triclinic InGa3PAs3(0 1 0) (P1), 4.0 Å thick film | PBEsol | E_surf: 0.5 J/m2
monoclinic Ba2SrTaO6 (P21/c), Na-for-Sr substitution, 1 of 4 replaced | HSE12 | near-Fermi-level density of states (DOS, window half-width ≈ 0.4 eV): 0.461 states/eV per atom
cubic Ba2ZrSnO6 (Fm-3m), neutral interstitial Li, 40 atoms per supercell, pure elements as reference | HSE06 (remark: doubtful: it includes the strain energy of another functional's geometry) | defect formation enthalpy ΔHf: 3.3 eV
ilmenite-type MgGeO3, As-for-Ge substitution, 1 of 8 replaced | r²SCAN+rVV10 | computed largest energy gap near the Fermi level: 3.067 eV | computed occupied-unoccupied gap: 0.434 eV; vs measured: undoped MgGeO3 (Pbca): optical gap 5.68 eV (polycrystal, 295 K, diffuse reflectance)
tetragonal WCo2Pt (P4/mmm) | BEEF-vdW | near-Fermi-level density of states (DOS, window half-width ≈ 0.4 eV): 1.104 states/eV per atom
orthorhombic BaNiGa2(0 0 1) (Cmcm), 10.6 Å thick film | PBEsol | near-Fermi-level density of states (DOS, window half-width ≈ 0.2 eV): 0.728 states/eV per atom
orthorhombic Ti2V2GaS8(1 1 0) (Imm2), 4.8 Å thick film | r2SCAN | E_surf: 0.4 J/m2
monoclinic Cu2Ni5 (C2/m) | EAM (force field) | Hill-averaged shear modulus GH: 80.93 GPa | VRH-averaged elastic modulus E: 208.8 GPa | ω_max(Γ) of the simulation cell: 289.4 cm^-1 | Poisson's ratio (Voigt–Reuss–Hill average): 0.290 | isotropic aggregate VP: 5.531 km s⁻¹ | vt (polycrystal): 3.008 km s⁻¹
Hf3Ti2S2Se8 (C2/m), sheet, 2 layers | HSE06+D3(BJ) | computed direct gap Eg,dir: 0.753 eV
rhombohedral Hf2Se3 (R-3), neutral interstitial H, supercell of 30 atoms, under selenium-rich conditions | LDA (remark: doubtful: it includes the strain energy of another functional's geometry) | defect formation enthalpy ΔHf: -0.2 eV
BaAg2GeSe2S2 (Fmm2) | PBEsol | ΔEf: -0.7 eV per atom
Ba2CaAu (R3m) | HISS | near-Fermi-level density of states (DOS, window half-width ≈ 0.4 eV): 0.927 states/eV per atom